Simulation summary

PBEsol predicts that rhombohedral B2NP in R3m, No. 160 has an elastic constant C44 of 179.0 GPa.
r2SCAN gives monoclinic YCI in C2/m, No. 12 a density of states within about 0.2 eV of the Fermi level of 0.293 states/eV per atom.
PBE predicts that cubic Mo (0 0 1) in Im-3m, No. 229 (9.4 Å film) has a density of states within about 0.2 eV of the Fermi level of 0.952 states/eV per atom.
BLYP predicts that cubic Ta3TiC4 in Pm-3m, No. 221 (remark: doubtful) has a density of states within about 0.4 eV of the Fermi level of 0.338 states/eV per atom.
revTPSS gives a substitutional phosphorus impurity at the carbon site (P(C)) (site 1 of 2) in tetragonal Si5C4Ge in I-4m2, No. 119 (12.5% P) a density of states within about 0.4 eV of the Fermi level of 0.159 states/eV per atom.
LAK gives orthorhombic Nb2VSnO8 in Imm2, No. 44 (remark: doubtful: it includes the strain energy of another functional's geometry) a formation energy of -2.59 eV/atom.
PBEsol predicts that trigonal InAl2As2Sb in P3m1, No. 156 has a shear modulus (Hill average) of 27.60 GPa, a Young's modulus (Hill average) of 71.36 GPa, an elastic constant C11 of 95.25 GPa, an elastic constant C12 of 38.88 GPa and an elastic constant C13 of 33.57 GPa.
HSE06 predicts that a two-dimensional (2D) nanosheet of trigonal Hf3SeS5 in P31m, No. 157 (2 layers) has a calculated band gap of 1.78 eV. Experiment gives bulk Hf3SeS5 (alloy, P-3m1) a band gap of 1.73 eV (300 K, optical absorption edge).
PBE+D3(BJ) gives a two-dimensional (2D) nanosheet of monoclinic BiSbS3 in C2/m, No. 12 (1 layer) an electron effective mass of 0.16 m_e.
PET-OMat-S (machine-learned potential) gives the (110) surface of TiTaC2 in P4/mmm (11.0 Å film) a surface energy of 1.37 J/m2.
PBE0 gives cubic Al3GaN4 in Pm-3m, No. 221 a calculated widest gap near the Fermi level of 4.040 eV and a calculated gap between filled and empty levels of 4.040 eV. When Al3GaN4 (alloy, P63mc) is measured, the band gap is 5.2 eV (film, doped, 295 K, photoluminescence).
PBE predicts that the (110) surface of zinc-blende SiGe in F-43m (4.0 Å film, hydrogen-capped) has an electron affinity of 2.88 eV.